LiBaBi (11-20) in P6<sub>3</sub>/mmc, 9.9 Å thick film; GGA-PBEsol; calculated smallest direct gap: 0.458 eV
indium orthophosphate (InPO<sub>4</sub>) in I-4, (100) slab, 5.2 Å thick film; HSE12s; calculated smallest direct gap: 5.188 eV
BaCaSi (100) in Pnma, 16.9 Å thick film; HISS+SOC; calculated smallest direct gap: 0.287 eV
CsRbY<sub>2</sub>Se<sub>4</sub> (11-20) in P-6m2, 8.4 Å thick film; r²SCAN; calculated smallest direct gap: 2.564 eV
CdHgZn<sub>3</sub>Te<sub>5</sub> in R3m; HSE; calculated smallest direct gap: 1.158 eV
BaSr<sub>5</sub>O<sub>6</sub> in C2/m; HSE; calculated smallest direct gap: 4.448 eV
B<sub>3</sub>PAsSb (010) in Cm, 8.5 Å thick film; HSE; calculated smallest direct gap: 1.469 eV
gallium monotelluride (GaTe) in R-3m, 2D form, 3-layer; HISS; calculated smallest direct gap: 1.992 eV [experiment: GaTe (P63/mmc): smallest direct gap = 1.45 eV (film, optical transmission)]
KIrS<sub>2</sub> (11-20) in P-3m1, 11.0 Å thick film; HSE12+SOC; calculated smallest direct gap: 1.726 eV
CdZn2S2Te in P3m1, (11-20) surface, 10.2 Å film; HISS; calculated smallest direct gap: 2.548 eV
Mg<sub>2</sub>Cd<sub>3</sub>SeTe<sub>4</sub> (11-20) in R3m, 9.0 Å thick film; HSE12; calculated smallest direct gap: 2.729 eV
SnS2 in I-42d, (110) surface, 8.1 Å film; HSE; calculated smallest direct gap: 2.791 eV [experiment: bulk SnS2 (P-3m1): smallest direct gap = 2.88 eV (optical measurement)]
SrHOBr (010) in C2/m, 4.2 Å thick film; HISS; calculated smallest direct gap: 6.201 eV
Y2CF2 in P-3m1; HSE03+SOC; calculated smallest direct gap: 1.948 eV
Ga<sub>4</sub>AlPSb<sub>4</sub> (11-20) in R3m, 8.5 Å thick film; HSE; calculated smallest direct gap: 1.567 eV
Ga<sub>3</sub>AlBAs<sub>5</sub> (010) in Cm, 3.9 Å thick film; sX-LDA; calculated smallest direct gap: 2.188 eV
Hg5S3Se2 in C2, (100) surface, 14.2 Å film; HSE; calculated smallest direct gap: 1.431 eV
Al<sub>2</sub>BP<sub>2</sub>As (11-20) in P3m1, 7.4 Å thick film; HSE; calculated smallest direct gap: 1.703 eV
RbZnInAs<sub>2</sub> (100) in C2/m, 13.5 Å thick film; HSE; calculated smallest direct gap: 0.945 eV
LiAgC<sub>2</sub> (11-20) in P-6m2, 7.5 Å thick film; HSE; calculated smallest direct gap: 2.475 eV
Pb<sub>2</sub>Sn<sub>4</sub>S<sub>3</sub>Se<sub>3</sub> (110) in P2/m, 3.6 Å thick film; r²SCAN; calculated smallest direct gap: 0.734 eV
Mg2HfO4 in C2/m, (100) surface, 10.6 Å film; r²SCAN+rVV10; calculated smallest direct gap: 4.699 eV
Pb<sub>4</sub>SnSe<sub>2</sub>Te<sub>3</sub> (100) in I4mm, 8.9 Å thick film; WC; calculated smallest direct gap: 0.730 eV
HgGa<sub>2</sub>Po<sub>4</sub> (101) in I-42m, 16.5 Å thick film; HSE; calculated smallest direct gap: 0.835 eV
Cd<sub>3</sub>Zn<sub>2</sub>SeTe<sub>4</sub> in Imm2; HISS; calculated smallest direct gap: 1.874 eV; hole mass (harmonic mean over directions): 0.262 m_e
MgZn2Te3 in I-4m2, (100) surface, 10.9 Å film; LDA; calculated smallest direct gap: 1.694 eV
InGaSe<sub>3</sub> in Cc; HISS; calculated smallest direct gap: 2.159 eV; hole mass (harmonic mean over directions): 0.418 m_e
K<sub>2</sub>LaReN<sub>4</sub> (100) in I-4, 6.1 Å thick film; r²SCAN+SOC; calculated smallest direct gap: 2.389 eV
LaCuS<sub>2</sub> (11-20) in P3m1, 12.1 Å thick film; HSE12; calculated smallest direct gap: 3.101 eV
SnTiO<sub>3</sub> (010) in P2<sub>1</sub>/m, 3.7 Å thick film; PBEsol+U; calculated smallest direct gap: 3.117 eV
MgPbF6 in R-3, (11-20) surface, 5.3 Å film; HSE; calculated smallest direct gap: 4.435 eV
InGaN<sub>2</sub> (010) in Pmc2<sub>1</sub>, 11.6 Å thick film; HSE12; calculated smallest direct gap: 1.861 eV [experiment: In0.5Ga0.5N (alloy, wurtzite, P63mc): band gap = 1.75 eV (film, 295 K, optical absorption)]